Calculated properties

crystal & space group & system & measured & functional & remark & result \\
\hline
cubic perovskite lithium barium fluoride & - & - & - & r2SCAN & - & net magnetization 0.00 μB/atom \\
Zn$_{2}$IrNi & Fm$\bar{3}$m & compare: structure & - & PBEsol & - & volume calculated with the PBEsol functional 12.55 Å3/atom; E$_{f}$ (PBEsol) -0.207 eV atom⁻¹ \\
RbHgScSe3 & Cmcm & - & - & r2SCAN & - & calculated VBM–CBM gap 1.68 eV \\
Ba$_{2}$NHI$_{2}$ & P2$_{1}$/c & - & - & r2SCAN+rVV10 & - & net magnetization 0.00 μB/atom \\
Cs$_{2}$S (cesium sulfide) & P$\bar{3}$m1 & - & Cs2S (Pnma): volume = 39.93 Å³/atom (diffraction) & r2SCAN+rVV10 & - & volume 44.0 Å3/atom \\
Sn$_{2}$Cs$_{3}$Br$_{9}$ & P3m1 & - & - & DD-r2SCANH with spin-orbit coupling & - & DD-r²SCANH direct–fundamental gap difference E$_{g}$,dir − E$_{g}$ 0.14 eV \\
Zn2AlSbN4 & I-4 & - & - & r2SCAN & - & theoretical density 5.72 g/cc; E$_{hull}$ (compound itself excluded from the hull) 30 meV per atom; cohesive energy per atom 3.93 eV atom⁻¹ \\
PtPdCl$_{6}$ & P$\bar{1}$ & - & - & HSE06 & - & calculated direct band gap 1.27 eV \\
CaBeI4 & I41/a & - & - & r2SCAN+rVV10 & - & ΔH$_{f}$ -1.14 eV atom⁻¹ \\
HfSiO$_{4}$ (hafnium silicate) & I4$_{1}$/amd & - & - & HSE06 & - & calculated direct band gap 7.66 eV \\
As$_{8}$O$_{11}$ & P1 & - & - & r2SCAN with independent particles and G0W0's gap, where absorption reaches 1 per μm & by direct transitions alone, 0.18 eV above the indirect gap & threshold energy hν for an absorption coefficient of 1 per micron 4.51 eV \\
SnGeI$_{4}$ & Pm & - & - & HSE06+D3 & - & calculated direct band gap 1.60 eV; bandgap calculated with spin–orbit coupling (SOC) 1.24 eV; theoretical density 5.19 g/cc; E$_{hull}$ (compound itself excluded from the hull) 48 meV per atom \\
Hg2Sn3S8 & R-3m & - & - & r2SCAN+rVV10 & - & minimum optical vibrational frequency 42 cm-1; maximum zone-center phonon frequency with LO-TO splitting 364 cm-1 \\
PdSeO3 & C2/m & - & - & r2SCAN+rVV10 & - & lowest optical phonon frequency at Γ 93 cm-1; maximum zone-center phonon frequency with LO-TO splitting 830 cm-1 \\
Cd$_{2}$CaAs$_{2}$ & P$\bar{3}$m1 & - & - & r2SCAN & - & ion-clamped dielectric constant (r²SCAN) 11.54 \\
CaSrSi & Pnma & - & - & r2SCAN & - & ΔH$_{f}$ -0.55 eV atom⁻¹ \\